Calculated properties

Task: estimate the HSE06 result for SrAu2P4 (Fddd).
Answer: theoretical band gap 0.38 eV

Task: estimate the r2SCAN+U result for F6FePd (R-3).
Answer: bulk modulus 35 GPa

Q: What does r2SCAN+rVV10 give for As7In24RhSe24 (Cm)?
A: The shear modulus is 15 GPa and the Young's modulus is 39 GPa.

Task: estimate the r2SCAN+rVV10 result for the (0 1 0) Al2SeTe2 surface (Cc) (remark: perhaps lowered by a distortion).
Answer: surface energy 0.56 J/m2

Task: estimate the the study of doping limits (r2SCAN, against HSE06's band edges) result for PrGaO3 (Pnma).
Answer: n-type doping limit below the conduction-band bottom 1.04 eV and p-type doping limit above the valence-band top 1.14 eV

Task: estimate the HSE06 result for CdMg2S5Zn2 (I-4m2).
Answer: theoretical least direct gap 3.38 eV

Task: estimate the HSE06 with spin-orbit coupling where it matters, at 300 K result for Ag4CdGe2S7 (Cc).
Answer: density-of-states mass of the holes in HSE06 2.45 mₑ

Task: estimate the PBEsol result for a single cobalt impurity atom in Si4Ti5 (Pnma).
Answer: heat of solution of Co on Ti's site -0.17 eV, heat of solution of Co on Ti's site at saturation 0.79 eV and change of volume by one atom of Co on Ti's site -9.0 Å³

Task: estimate the r2SCAN result for CF32Ge7 (I-43m).
Answer: formation energy -2.45 eV/atom

Task: estimate the HSE06 result for Ag2Al2SSe3 (C2).
Answer: theoretical least direct gap 2.50 eV and theoretical band gap with spin-orbit coupling 2.47 eV

Task: estimate the r2SCAN, against HSE06's band edges result for the Na_Sr defect in N6Si2Sr5 (P212121).
Answer: defect's deepest level, from the nearer band edge 0.66 eV and dopant acceptor level above the valence-band top 0.66 eV

Task: estimate the r2SCAN result for Cu47NiSn16 (Cm).
Answer: density 9.16 g/cm³, energy above competing phases 32 meV/atom, cohesive energy 3.72 eV/atom and states at Fermi level 0.27 per eV per atom

Task: estimate the r2SCAN+rVV10 result for the (102) surface of CuPN2 (I-42d) (remark: a learned potential puts a cut that couldn't be used 0.13 J/m² lower).
Answer: semilocal electron affinity 3.51 eV and semilocal ionisation energy 5.61 eV

Q: What does r2SCAN+rVV10 give for AsBrCd2 (I-42d)?
A: The volume is 30.6 Å³/atom.

Q: What does r2SCAN give for the (0 0 1) Nb2S3 surface (P21/m) (slab: large)?
A: The adsorption energy of O by r2SCAN is -0.96 eV.

Task: estimate the rev-vdW-DF2 result for rhombohedral antimony selenide.
Answer: formation energy -0.26 eV/atom
As measured, Sb2Se3 (orthorhombic, Pnma) has a formation enthalpy of -127.6 kJ/mol (298 K).

Task: estimate the r2SCAN, against HSE06's band edges result for interstitial Na in orthorhombic CaZrO3 (Pnma).
Answer: defect's donor level, below the conduction-band bottom 0.21 eV and defect's deepest level, from the nearer band edge 0.21 eV

Q: What does r2SCAN+rVV10 give for O8Rb2W (P21/c)?
A: The net magnetic moment is 0.00 μB/atom.

Q: What does the study of a defect (r2SCAN+rVV10, against HSE06's band edges, with one trapped carrier's self-interaction removed) give for the Ag_i defect in AgAlMg2Te4 (I-42m)?
A: The defect's formation energy in mid-gap, under the growth that favours it is 1.08 eV and the interstitial's formation energy in mid-gap, from its element is 1.08 eV.

Task: estimate the r2SCAN result for RhSr2Zn (R3m).
Answer: volume 32.5 Å³/atom

Task: estimate the r2SCAN result for FeSi-type GaPt.
Answer: net magnetic moment 0.00 μB/atom

Q: What does r2SCAN give for monoclinic InGaO3 (C2/m)?
A: The formation energy is -1.97 eV/atom.

Q: What does r2SCAN give for COZr4 (Pnc2)?
A: The formation energy is -1.31 eV/atom.

Task: estimate the r2SCAN+rVV10 result for Mg2Pt3In (P4/mmm).
Answer: formation energy -0.75 eV/atom

Task: estimate the r2SCANh result for Ga26MnN27 (Fm-3m) (remark: the magnetic order is undecided).
Answer: net magnetic moment 0.07 μB/atom

Q: What does r2SCAN+rVV10 give for the neutral V_Cd defect in BiCdSb (P1)?
A: The change of the net moment by a vacancy is 0.00 μB.

Task: estimate the r2SCAN result for BeNi32N16 (I4/mmm) (no spin).
Answer: density 7.73 g/cm³, cohesive energy 4.56 eV/atom and states at Fermi level 0.732 per eV per atom

Task: estimate the r2SCAN result for CaHfN2 (R-3m) (remark: without LO-TO splitting).
Answer: highest zone-center phonon frequency 633 cm-1

Task: estimate the r2SCAN+rVV10 result for HgTe3Zn2 (Cmc21).
Answer: net magnetic moment 0.00 μB/atom

Task: estimate the r2SCAN+rVV10 result for Rb2Se5 (P212121).
Answer: formation energy -0.71 eV/atom

Task: estimate the r2SCAN+rVV10 result for m = 4 monophosphate tungsten bronze O8PW2.
Answer: volume 13.7 Å³/atom
In the lab, it shows a volume of 13.69 Å³/atom (diffraction).

Q: What does r2SCAN, against HSE06's band edges give for the Fe_i defect in CaIrO3-type magnesium metagermanate?
A: The defect's donor level, below the conduction-band bottom is 0.79 eV and the defect's deepest level, from the nearer band edge is 2.09 eV.